rev-vdW-DF2 predicts that PI₃ in P6₃ has a cell volume per atom of 38.5 Å³ per atom.
GGA-PBE predicts that Dy3Co11B4 in P6/mmm has a cell volume per atom of 11.8 Å³ per atom. Experiment gives it a volume of 11.96 Å³/atom (diffraction).
GGA-PBEsol gives Mn2O3 in Ia-3 (+1.5% uniaxial strain along [001]) a cell volume per atom of 10.4 Å³ per atom. In the lab, unstrained Mn2O3 (Ia-3) shows a volume of 10.48 Å³/atom (diffraction).
GGA-PBEsol gives ordered InGa₀.₅Al₀.₅O₃ in R3 (+2.4% (0001) biaxial strain) a cell volume per atom of 11.2 Å³ per atom.
SevenNet-l3i5 (machine-learned potential) predicts that LaYAl2O6 in Fm-3m has a cell volume per atom of 10.7 Å³ per atom.
MACE-MPA-0 (machine-learned potential) predicts that ZrN in P6₃/mmc (starting from the P63mc structure) has a cell volume per atom of 12.6 Å³ per atom. Experimentally, ZrN (Fm-3m) has a volume of 11.99 Å³/atom (diffraction).
RPBE gives face-centered cubic Ti a cell volume per atom of 17.8 Å³ per atom. In the lab, Ti (P63/mmc) shows a volume of 17.64 Å³/atom (diffraction).
PET-OMat-S (machine-learned potential) gives MgSc₂S₄ in Fd3̄m (-3% (001) biaxial strain) a cell volume per atom of 21.3 Å³ per atom. Measurements on unstrained MgSc2S4 (Fd-3m) find a volume of 21.43 Å³/atom (diffraction).
optB88-vdW gives NbReS2Se2 in R3m a cell volume per atom of 20.0 Å³ per atom.
MACE-MPA-0 (machine-learned potential) gives ordered Cd₀.₅Zn₀.₅O in P3m1 a cell volume per atom of 14.6 Å³ per atom.
SevenNet-0 (machine-learned potential) gives ordered CaTi₀.₅Zr₀.₅O₃ in P4/mmm a cell volume per atom of 13.1 Å³ per atom.
SCAN predicts that shandite (Ni₃Pb₂S₂) (+1.5% (0001) biaxial strain) has a cell volume per atom of 17.8 Å³ per atom. In the lab, unstrained Ni3Pb2S2 (R-3m) shows a volume of 17.51 Å³/atom (diffraction).
PET-OMat-S (machine-learned potential) predicts that Hf₃VCN₃ in Amm2 has a cell volume per atom of 11.2 Å³ per atom.
GGA-PBE predicts that Ni₅Zn₂B₂As in P4/mbm has a cell volume per atom of 10.9 Å³ per atom.
SevenNet-l3i5 (machine-learned potential) gives ZnSnPAs in I2₁2₁2₁ (+0.75% [001] uniaxial strain) a cell volume per atom of 24.8 Å³ per atom.
MACE-MPA-0 (machine-learned potential) predicts that ScTaB₄ in Pmmm has a cell volume per atom of 9.5 Å³ per atom.